First-principles data

Compound, Space group, System, Method, Remark, Result, experiment
Y3Ir2AgIn3, P-62m, at 2 GPa, r²SCAN, -, unit cell dimension a 7.621 angstrom; c lattice constant 3.820 angstrom; density 9.535 g/cc; avg. NN distance rNN 2.864 angstrom; d_min(Y–first shell) 2.990 angstrom; maximum first-shell Y–neighbour separation r_max 3.356 angstrom, -
Co2Ir3NiAl6, Pm, -, PET-OMat-S (machine-learned potential), without LO-TO splitting, highest phonon wavenumber at q = 0 (without LO–TO splitting) 430 cm^-1, -
MgLaNi2Al2, P-3m1, -, HSE, -, mean density of states in a window of roughly ±0.2 eV centred on EF 0.453 states/eV per atom, -
La2Pd4Pt2Al, C2/m, -, r²SCAN, -, unit cell dimension a 9.877 angstrom; b 5.757 angstrom; c lattice constant 6.222 angstrom; density 10.86 g/cc; avg. NN distance rNN 2.620 angstrom; conventional unit-cell parameter β 104.3 degrees, -
FeCoSi, P63/mmc, -, mBEEF, -, net spin moment 1.01 μB/atom, -
elemental iron (Fe), Fm-3m, up-up-down-down spin configuration, r²SCAN, -, mean density of states in a window of roughly ±0.4 eV centred on EF 1.116 states/eV per atom; maximum local spin moment 2.481 μ_B, "Fe (γ (fcc)): ordered moment = 0.7 μB (for Fe, precipitates in fcc copper, 1.5-4.6 K, neutron diffraction)"
ZrMn2Pd9, P4/mmm, -, GGA-PBEsol, -, mean density of states in a window of roughly ±0.4 eV centred on EF 0.743 states/eV per atom; spin polarization near the Fermi level 11.21 %; maximum local spin moment 3.816 μ_B, -
hexagonal diamond Si, P63/mmc, +1.5% shear strain between [0001] and [1-100], HISS, -, theoretical band gap 1.22 eV, "unstrained Si (4-layer polytype, P63/mmc): band gap = 1.2 eV (optical transmission)"
Hf2Zr3N4, P-3m1, -, SevenNet-l3i5 (machine-learned potential), -, average volume per atom 13.4 A^3/atom, -
LaPdPb, P-6m2, -, HSE, doubtful, mean density of states in a window of roughly ±0.2 eV centred on EF 0.286 states/eV per atom; ⟨vF⟩ 6.708 10⁵ m/s, -
BeCd5Te6, P3m1, +2.4% biaxial strain in the (11-20) plane, GGA-PBEsol, -, effective mass of electrons 0.07 mₑ, -
YRu2Hg3, P6/mmm, lattice parameters set to YRu2Zn3 values, WC, -, theoretical band gap 0.00 eV, -
Tl2FeFCl3, Immm, -, HISS, not the ground state, theoretical band gap 3.30 eV, -
C30H12O4, P-1, 2 GPa, optB86b-vdW, -, theoretical smallest direct gap 1.465 eV, "C30H12O4 (P-1): optical gap = 2.2 eV (film, UV-vis absorption onset)"
La3CuTiS7, P63, -, HSE, -, bulk modulus 64 GPa, -
W5Rh, P4/mmm, -, GGA-PBEsol, -, bulk modulus 310 GPa, -